Simulation summary

| formula | symmetry | experimental value | functional | mean atomic volume [Å3/atom] |
|---|---|---|---|---|
| CuCrHfS4 | P2/m | - | r2SCAN | 18.8 |
| Bi2S3O12 | C2/c | - | r2SCAN | 17.2 |
| USrRbBr6 | P-31c | - | r²SCAN+U | 42.4 |
| Fr6PoO6 | R-3 | - | r²SCAN+rVV10 | 25.6 |
| Ga2In4PdLa | P4/mmm | - | r2SCAN | 22.8 |
| GaCa5Cl5 | C2/m | - | r²SCAN+rVV10 | 27.7 |
| NbTa4Zr | P-3m1 | - | r2SCAN | 18.7 |
| Ba2MgO6H6 | P21/c | - | r2SCAN | 10.4 |
| Sn2Sr | Fd-3m | - | r2SCAN | 30.3 |
| Na2MnH9 | P-62m | - | r2SCAN | 8.1 |
| NiLiNa3TeO6 | C2 | - | r²SCAN+U | 11.0 |
| PdC4N2H6Br2 | P21/c | volume = 14.79 Å³/atom (173 K, diffraction) | r²SCAN+rVV10 | 14.3 |
| Al2Pt3Rh | Pmc21 | - | r2SCAN | 14.3 |
| Ce3NaRb4S8 | R-3m | - | r²SCAN+rVV10 | 28.4 |
| Bi2Mg4RbAs | P4/mmm | - | r²SCAN+rVV10 | 29.5 |
| NbCuBi2O6 | P21/c | - | r2SCAN | 13.9 |
| Ti2MnPt3 | P4/mmm | - | r2SCAN | 15.2 |
| PaY3Rb4S8 | R-3m | - | r²SCAN+rVV10 | 27.1 |
| Fe4Ti3P4 | Immm | - | r2SCAN | 12.2 |
| KAgBeF5 | C2/c | - | r2SCAN | 14.3 |
| NH7ZnP2O8 | P21/c | volume = 10.29 Å³/atom (298 K, diffraction) | r²SCAN+rVV10 | 9.6 |
| Y4Cu5As8 | Amm2 | - | r2SCAN | 18.3 |
| β-Nb3Cl8 | R-3m | - | r²SCAN+rVV10 | 22.0 |
| Y3Cu4Al7 | C2/m | - | r2SCAN | 17.6 |
| Ca2PtAl4Ge2 | I4/mmm | - | r2SCAN | 19.9 |
| VNaF6 | C2/m | - | r2SCAN | 15.6 |
| Sn4AgCu3Ca2 | P-4m2 | - | r2SCAN | 21.8 |
| RhY3K3O8 | R-3m | - | r2SCAN | 16.1 |
| Au4SrBa8 | C2/m | - | r2SCAN | 50.3 |
| PtPd2Sr8 | C2/m | - | r2SCAN | 40.5 |
| AlZn2Au7 | P3m1 | - | r2SCAN | 17.8 |
| CoCu6GeS8 | F-43m | - | r2SCAN | 17.6 |